Simulation summary

Formula & Symmetry & Case & Theory & Remark & Result & observed \\
\hline
BiPTe$_2$ & P3m1 & - & PBE+D3(BJ) & - & lowest optical phonon frequency at Γ (imaginary shown as negative) 22.47 cm^-1 & - \\
La$_2$PbHfO$_6$ & R-3 & - & PBEsol & doubtful: it includes the strain energy of another functional's geometry & formation energy per atom -3.02 eV/atom & - \\
Pb$_4$SSe$_3$ & I4/mmm & - & PBEsol & doubtful: the gap is so narrow that the bands may be crossed or inverted & calculated band gap E$_g$ 0.13 eV & - \\
GeSiS$_4$ & I-4 & +3.6% [110] uniaxial strain & PBE & - & electron effective mass 1.31 m₀ & - \\
Mn2CoO3 & P-3m1 & - & rigid-ion Morse (force field) & doubtful: it relaxed to a cell whose proportions differ from the given one's by over 8% & atomic volume 10.5 Å³ per atom & - \\
TaNbCN & P3m1 & - & PBE & - & density of states within about 0.2 eV of the Fermi energy 0.400 states/eV per atom; mean Fermi velocity ⟨v$_F$⟩ 4.525 10⁵ m/s & - \\
defect chalcopyrite zinc gallium selenide & - & biaxially strained by +2% in the (001) plane & PBEsol & without LO-TO splitting & maximum zone-center phonon frequency (no LO-TO splitting) 246 cm^-1 & unstrained ZnGa2Se4 (I-4): highest zone-centre phonon 259 cm⁻¹ (room-temperature Raman) \\
SnWO$_5$ & Pm & - & PBEsol & - & atomic volume 13.6 Å³ per atom & - \\